| formula | space group | system | expt. | theory | remark | result |
|---|---|---|---|---|---|---|
| Cr2FeGaN | P4/mmm | -1.2% biaxial strain in the (001) plane | - | r2SCAN | - | D(E) averaged from about 0.2 eV below to about 0.2 eV above EF 0.670 states/eV per atom; spin polarisation near the Fermi level -14.34 %; largest atomic spin magnetic moment 2.236 Bohr magnetons; orbital moment m_orb of the most strongly magnetic element 0.061 Bohr magnetons; energy relative to the unstrained structure 2.939 meV per atom; average in-plane stress (tensile positive) -3.200 GPa |
| Sc6In2N | Fm-3m | (111) plane strained biaxially by +1.5% | - | r2SCAN | - | D(E) averaged from about 0.2 eV below to about 0.2 eV above EF 1.005 states/eV per atom; energy relative to the unstrained structure 4.962 meV per atom; average in-plane stress (tensile positive) 2.665 GPa |
| Fe2N | P-3m1 | - | Fe2N (Pbcn): ordered moment 0.06 μB (for Fe, average moment per Fe) | LDA | - | D(E) averaged from about 0.2 eV below to about 0.2 eV above EF 1.142 states/eV per atom; mean magnitude of the group velocity on the Fermi surface 2.359 10⁵ m/s; spin polarisation near the Fermi level -53.54 %; largest atomic spin magnetic moment 1.546 Bohr magnetons |
| TiCoGe | P-62m | uniaxial [0001] strain of +1.6%, laterally clamped | - | r2SCAN | - | D(E) averaged from about 0.2 eV below to about 0.2 eV above EF 0.626 states/eV per atom; spin polarisation near the Fermi level 15.53 %; largest atomic spin magnetic moment 0.590 Bohr magnetons |
| Pd4Mn5 | Immm | - | - | r2SCAN | not the ground state; doubtful: it relaxed to a cell whose proportions differ from the given one's by over 8% | D(E) averaged from about 0.2 eV below to about 0.2 eV above EF 0.473 states/eV per atom; spin polarisation near the Fermi level -46.02 %; VRH shear modulus G 33.75 GPa; Young's modulus (Voigt–Reuss–Hill average) 92.39 GPa; largest atomic spin magnetic moment 4.157 Bohr magnetons; VRH Poisson's ratio 0.368 |
| WTiSiC3 | P3m1 | - | - | r2SCAN | - | D(E) averaged from about 0.2 eV below to about 0.2 eV above EF 0.353 states/eV per atom; VRH shear modulus G 54.16 GPa; Young's modulus (Voigt–Reuss–Hill average) 149.7 GPa; C11 354.1 GPa; C12 141.2 GPa; C13 126.8 GPa |
| TaPd | P4/nmm | +2% uniaxial strain along [100] | - | LDA | - | D(E) averaged from about 0.2 eV below to about 0.2 eV above EF 0.596 states/eV per atom; mean magnitude of the group velocity on the Fermi surface 4.229 10⁵ m/s; energy relative to the unstrained structure 2.092 meV per atom; applied uniaxial stress (σ > 0 for tension) 1.764 GPa |
| MnAl | Pm-3m | - | MnAl (τ, P4/mmm): ordered moment 1.94 μB (for Mn) | PBEsol | - | D(E) averaged from about 0.2 eV below to about 0.2 eV above EF 1.065 states/eV per atom; mean magnitude of the group velocity on the Fermi surface 2.594 10⁵ m/s; spin polarisation near the Fermi level -83.56 %; largest atomic spin magnetic moment 1.835 Bohr magnetons |
| LuCoGe3 | I4mm | - | - | optB86b-vdW+U+SOC | - | D(E) averaged from about 0.2 eV below to about 0.2 eV above EF 0.290 states/eV per atom |
| TiRhCoCd | F-43m | - | - | r2SCAN | - | D(E) averaged from about 0.2 eV below to about 0.2 eV above EF 0.256 states/eV per atom; mean magnitude of the group velocity on the Fermi surface 3.461 10⁵ m/s; VRH shear modulus G 67.21 GPa; Young's modulus (Voigt–Reuss–Hill average) 179.8 GPa; C11 255.9 GPa; C12 148.8 GPa |
| Hf3SSeTe4 | P3m1 | - | - | r2SCAN | - | D(E) averaged from about 0.2 eV below to about 0.2 eV above EF 0.143 states/eV per atom |
| Sc2RePt3Si4 | P-4m2 | - | - | HSE12 | - | D(E) averaged from about 0.2 eV below to about 0.2 eV above EF 0.262 states/eV per atom |
| Ni2Se | Cmcm | uniaxially strained by -2% along [001] | - | optB88-vdW | - | D(E) averaged from about 0.2 eV below to about 0.2 eV above EF 1.087 states/eV per atom |
| LaAu2CdGa2 | P-3m1 | uniaxially strained by -1.5% along [0001] | - | PBEsol | - | D(E) averaged from about 0.2 eV below to about 0.2 eV above EF 0.518 states/eV per atom; applied uniaxial stress (σ > 0 for tension) -1.121 GPa |
| Sc2Hf3N4 | P-3m1 | - | - | AM05 | - | D(E) averaged from about 0.2 eV below to about 0.2 eV above EF 0.313 states/eV per atom |
| Hf2IrRhCo2Ga2 | P-4m2 | - | - | PBEsol | - | D(E) averaged from about 0.2 eV below to about 0.2 eV above EF 0.448 states/eV per atom; spin polarisation near the Fermi level 34.83 %; largest atomic spin magnetic moment 0.838 Bohr magnetons |